Calculated properties

formula & symmetry & system & method & remark & result & experimental value \\
\hline
seifertite (SiO2) & Pbcn, orthorhombic & - & PET-OMAD-S (machine-learned potential) & - & G_Hill 216.7 GPa; E_VRH 524.8 GPa; polycrystalline Poisson's ratio ν (Hill average) 0.211; longitudinal sound speed in the polycrystalline material 11.72 km s⁻¹; transverse wave speed cT in a polycrystalline solid 7.094 km s⁻¹; Debye characteristic temperature from elastic data 1181 K & SiO2 (P3121): Debye temperature 567 K (from elastic constants, from Voigt-Reuss-Hill speeds of measured elastic constants); SiO2 (amorphous): Poisson's ratio 0.17 (glass); SiO2 (amorphous, fused quartz): Young's modulus 73 GPa, transverse speed of sound 3764 m/s; SiO2 (amorphous, glass): shear modulus 31 GPa; SiO2 (quartz, P3121): longitudinal speed of sound 6.05 km/s \\
rhombohedral MgVO3 & R-3, rhombohedral & opposite spins on successive (10-10) layers & DFT (LDA) & doubtful: the gap is so narrow that the bands may be crossed or inverted & calculated energy gap 0.04 eV & - \\
orthorhombic ordered Mg0.25Cd0.75Se0.75Te0.25 & Pmm2, orthorhombic & - & PET-OMAD-S (machine-learned potential) & - & mean atomic volume 23.2 Å3/atom & - \\
rhombohedral Ga3N2As & R32, rhombohedral & - & hybrid DFT (HSE06) & - & calculated energy gap 2.45 eV & - \\
tetragonal ordered Sn3CdTe0.5Se3.5 & I4/mmm, tetragonal & - & PET-OMAD-S (machine-learned potential) & - & c44 10.55 GPa; polycrystalline Poisson's ratio ν (Hill average) 0.322; longitudinal sound speed in the polycrystalline material 3.597 km s⁻¹; transverse wave speed cT in a polycrystalline solid 1.844 km s⁻¹; Debye characteristic temperature from elastic data 208.0 K & - \\
hexagonal LuNi5 & P6/mmm, hexagonal & - & DFT (LDA) & - & density of electronic states g(E) within roughly 0.2 eV on either side of the Fermi level 1.235 states/eV per atom; highest spin magnetic moment among all atomic sites 0.000 μB & - \\
rhombohedral TiNb2CrN4 & R3m, rhombohedral & - & hybrid DFT (HSE06) & doubtful & ΔEf -1.15 eV/atom & - \\
tetragonal NaMnBi & P4/nmm, tetragonal & - & PBEsol+DMFT & - & largest persistent d-electron local moment in the paramagnet 4.728 μB; highest instantaneous on-site magnetic moment of the d electrons 4.758 μB & - \\